## Mo5W2Al (space group I4/mmm)
DFT-PBEsol results
remark: without LO-TO splitting
highest Γ-point phonon frequency: 324 1/cm

## Ti3ZrC4 (space group Pmmm)
DFT-r2SCAN results
electron-phonon coupling constant λ: 0.224
electron MFP at room temperature: 18.02 nm

## AlInBP3 (space group Pmn21)
PET-OMAD-S (machine-learned potential) results
V/N: 18.4 Å3/atom

## LiYSeTe (space group R3m)
SevenNet-0 (machine-learned potential) results
V/N: 25.9 Å3/atom

## rocksalt KF, +1.6% biaxial strain in the (111) plane
PET-OMAD-S (machine-learned potential) results
V/N: 19.0 Å3/atom
experiment: unstrained KF (Fm-3m): volume = 19.11 Å³/atom (diffraction)

## TaNb2S6 (space group Cm)
rVV10 results
bulk modulus: 52 GPa

## Ca4Cs4SbPAs2 (space group I4mm)
optPBE-vdW results
V/N: 38.6 Å3/atom

## CdAl3N (space group Pm-3m)
HISS results
remark: doubtful
N(E) within ~0.2 eV of EF: 0.283 states/eV per atom

## GaScCu2S4 (space group I-4)
DFT-PBEsol results
remark: without LO-TO splitting
highest Γ-point phonon frequency: 372 1/cm

## ZnHgCdMg2Te5 (space group Cm)
HISS+SOC results
calculated band gap: 1.96 eV

## GaPt6Hf (space group P4/mmm)
PET-OMat-S (machine-learned potential) results
ΔHf: -0.79 eV atom⁻¹

## Fe4LaCa3C4 (space group I4mm), -1% biaxial strain in the (100) plane
DFT-PBEsol results
N(E) within ~0.4 eV of EF: 0.783 states/eV per atom
strain energy: 1.805 meV per atom
average in-plane normal stress (+ tensile, − compressive): -1.774 GPa

## Ag2BrI (space group P42cm)
HSE06+D3(BJ) results
remark: doubtful: it relaxed to a cell whose proportions differ from the given one's by over 8%; without LO-TO splitting
highest Γ-point phonon frequency: 251 1/cm

## MgTe (space group R-3m), -2% uniaxial strain along [11-20]
r²SCAN+rVV10 results
strain energy: 1.544 meV per atom
uniaxial normal stress (compression negative): -0.756 GPa

## V2GeO (space group R3m)
DFT-HSE06 results
remark: doubtful: the cell isn't fully relaxed
N(E) within ~0.2 eV of EF: 0.505 states/eV per atom
avg. Fermi velocity vF: 1.958 10⁵ m/s

## Be2SSe (space group P-4m2)
DFT-PBEsol results
V/N: 15.5 Å3/atom

## Ge3SnC4 (space group Pm)
DFT-PBEsol results
N(E) within ~0.2 eV of EF: 0.255 states/eV per atom

## AlScCuAgS4 (space group I-4)
SOGGA11 results
remark: doubtful: it includes the strain energy of another functional's geometry
ΔE_mix vs. I-42m AgCuAl2S4 and I-42m AgCuSc2S4: -11.06 meV per atom

## ZrGeO4 (space group I41/a), +1.5% biaxial strain in the (001) plane
CHGNet 0.3.0 (machine-learned potential) results
strain energy: 5.607 meV per atom
average in-plane normal stress (+ tensile, − compressive): 5.541 GPa

## InBa3O (space group Pm-3m)
DFT (LDA) results
N(E) within ~0.2 eV of EF: 0.908 states/eV per atom

## B2 MnNi (space group Pm-3m)
DFT (LDA) results
magnetic moment per atom: 2.15 μB/atom

## cubic perovskite FeSrO3
BEEF-vdW results
N(E) within ~0.4 eV of EF: 0.266 states/eV per atom
spin polarization around the Fermi energy: -32.02 %
highest spin magnetic moment among all atomic sites: 2.905 Bohr magnetons
experiment: ordered moment = 2.96 μB (for Fe, at 2 K, by neutron diffraction, on a single crystal)

## CsLi2SeCl (space group I4mm)
vdW-DF2 results
remark: without LO-TO splitting
highest Γ-point phonon frequency: 413 1/cm

## MgGaInSe2Te2 (space group C2)
DFT-r2SCAN results
V/N: 30.6 Å3/atom